SrAg2GeSi (space group I4mm) / DFT-PBEsol / elastic stiffness c33: 137.4 GPa / elastic stiffness c44: 49.65 GPa / Drude plasma energy ħω_p averaged over directions: 5.365 eV / basal-plane Drude plasma energy ħω_p: 4.978 eV / c-axis unscreened plasma energy: 6.065 eV / directionally averaged resistivity–mean free path product: 14.88 10⁻¹⁶ Ω m²
ordered WTaSi$_{3.5}$Ge$_{0.5}$ (space group No. 107) / PET-MAD-S 1.6 (machine-learned potential) / K$_0$: 176 GPa
GeIO$_2$Sb (space group No. 107) / DFT (LDA) (remark: doubtful: it includes the strain energy of another functional's geometry) / ΔH$_f$: -1.25 eV atom⁻¹
L12 Ir$_3$Ta (space group No. 221), 4 GPa / DFT (LDA) (remark: without LO-TO splitting) / top zone-centre optical mode: 186 cm⁻¹
Al2In2BiAsSb2 (space group Fmm2) / MACE-MPA-0 (machine-learned potential) / VRH shear modulus G: 18.62 GPa / VRH Young's modulus: 48.98 GPa / Poisson's ratio (Voigt–Reuss–Hill average): 0.316 / longitudinal acoustic velocity (polycrystalline average): 3.620 km/s / transverse acoustic velocity v$_T$ in polycrystalline form: 1.879 km/s / Θ$_D$ (elastic): 197.4 K
Ag$_2$BaS$_2$ (space group No. 164) / SevenNet-l3i5 (machine-learned potential) / V/N: 24.7 A^3/atom; vs experiment: volume = 23.97 Å³/atom (diffraction)
As$_2$BaHf (space group No. 194) / DFT-PBEsol (remark: without LO-TO splitting) / top zone-centre optical mode: 199 cm⁻¹
GeSi$_2$Sn$_3$ (space group No. 44) / DFT (LDA) (remark: without LO-TO splitting) / top zone-centre optical mode: 388 cm⁻¹
Bi$_2$In$_2$Se$_5$ (space group No. 164) / SevenNet-0+D3(BJ) (machine-learned potential) / ΔH$_f$: -0.46 eV atom⁻¹
ordered Ga$_{1.5}$Al$_{0.5}$NSb (space group No. 8) / DFT-PBEsol / lowest Γ-point phonon frequency excluding acoustic modes (imaginary reported as negative): 49.38 cm⁻¹
Sr2Lu2Cu2Se3S3 (space group Cm) / DFT-HSE06 / mass density: 6.020 g cm⁻³ / mean nearest-neighbour distance: 2.546 Å / lattice constant a: 13.29 Å / length of lattice vector b: 3.978 Å / unit cell dimension c: 10.28 Å / conventional-cell β: 91.17 degrees
isokite (CaFMgO$_4$P), strained +3.38% in shear between [100] and [010] / MACE-MPA-0 (machine-learned potential) / strain energy: 1.037 meV/atom / τ$_{shear}$: 1.405 GPa
ordered Ge$_{0.625}$Si$_{0.375}$ (space group No. 38) / CAM-B3LYP / calculated E$_{gap}$: 3.32 eV
C$_5$Ge$_3$ (space group No. 1) / MACE-MPA-0 (machine-learned potential) / K$_0$: 99 GPa
CdCrF$_6$Ga (space group No. 149) / DFT-r2SCAN / total magnetic moment per atom: 0.33 Bohr magnetons per atom
Al$_3$VZr$_2$ (space group No. 166), uniaxially strained by -1.2% along [0001] / PET-OMat-S (machine-learned potential) / lowest Γ-point phonon frequency excluding acoustic modes (imaginary reported as negative): 117.3 cm⁻¹